DFT results

With LDA (VWN), we obtain for a freestanding sheet of ordered In0.5Ga0.5Te (two layers, turned 180°, Te over In) a theoretical energy gap of 0.79 eV.
Calculations on a freestanding sheet of SnZnTe2 (two layers, turned 180°, Te over Te) with r2SCAN+D3(BJ) (remark: doubtful) yield an IP of 5.89 eV.
With PET-OMat-S (machine-learned potential), we obtain for ordered Si0.5Ge0.5 (No. 51) (1 + 1 superlattice) an atomic volume of 22.0 A^3/atom.
With PBE0@PBE, we obtain for a sheet of BiSbSe2Te (two layers, turned 180°, Se over Sb) a theoretical energy gap of 1.51 eV.
With MACE-MPA-0 (machine-learned potential), we obtain for Mg2Co2N (No. 123) (remark: not the ground state) an E_form of 0.01 eV atom⁻¹.
Calculations on CdHgZn2Se2Te2 (No. 25) (1 + 1 superlattice) with RPBE (remark: doubtful: it includes the strain energy of another functional's geometry) yield an E_form of -0.37 eV atom⁻¹.
Calculations on a freestanding sheet of SnSiCS (two layers, parallel, Sn over Sn) with PBE+D3(BJ) (remark: doubtful) yield an EA of 3.54 eV.
With HSEsol, we obtain for a freestanding sheet of BiAsSe2Te (two layers, parallel, Te over Se) (remark: doubtful) an IP of 6.10 eV.
Calculations on WSeS (No. 187) (2 + 2 superlattice) with GFN1-xTB (tight binding) yield a theoretical energy gap of 1.26 eV. Experimentally, WSeS (P3m1) has an optical gap of 1.89 eV (film, 1 layer, 4 K, reflectance contrast and photoluminescence).
Calculations on Cd3ZnTeSSe2 (No. 6) (3 + 3 superlattice) with DFT (PBEsol) (remark: doubtful: the cells may differ in a second way, such as a distortion that only some of them made, so their differences needn't come from the stated change) yield an E_form of -0.54 eV atom⁻¹.
Calculations on ZrSnS2Se2 (No. 156) with PBE+D3(BJ) yield an atomic volume of 23.6 A^3/atom.
With DFT (PBE), we obtain for CsLaHfZrO6 (Cm) (1 + 1 superlattice) a hole effective mass (harmonic mean over directions) of 1.487 m₀.